Calculated properties

LuRu2Si2 in I4/mmm; r²SCAN; average volume per atom: 16.2 Å³ per atom [observed: volume = 16.11 Å³/atom (diffraction)]
InGa₃SeS₃ in P3m1, #156, biaxial ε_∥ = -0.8%, (0001) plane; PBE+D3(BJ); average volume per atom: 23.1 Å³ per atom
MgZn₃O₄ in P3m1, #156; r²SCAN+D3(BJ)-ATM; average volume per atom: 11.7 Å³ per atom
zinc-blende ZnTe, biaxial ε_∥ = -0.75%, (001) plane; bond-order (force field); average volume per atom: 27.2 Å³ per atom [observed: unstrained ZnTe (F-43m): volume = 28.22 Å³/atom (diffraction)]
MoFeCuIn in P4mm; PBEsol; average volume per atom: 14.6 Å³ per atom
Si2GeSn in P3m1; LDA+SOC; average volume per atom: 23.5 Å³ per atom
Ga6N5P in P3m1; GFN1-xTB (tight binding); average volume per atom: 14.7 Å³ per atom
HfTi4N5 in R-3m, +1.5% uniaxial strain along [11-20]; GFN1-xTB (tight binding); average volume per atom: 9.4 Å³ per atom
WP in P6̄m2, #187; PBEsol; average volume per atom: 14.3 Å³ per atom [observed: WP (Pnma): volume = 14.39 Å³/atom (diffraction)]
face-centered cubic Cu, biaxial ε_∥ = +1.5%, (110) plane; PBE; average volume per atom: 12.2 Å³ per atom [observed: unstrained Cu (Fm-3m): volume = 11.81 Å³/atom (diffraction)]
In₂GaAsSb₂ in C2, #5; PBEsol; average volume per atom: 24.3 Å³ per atom
MnP-type PtGe in Pnma, #62; r²SCAN; average volume per atom: 16.4 Å³ per atom [observed: volume = 16.08 Å³/atom (diffraction)]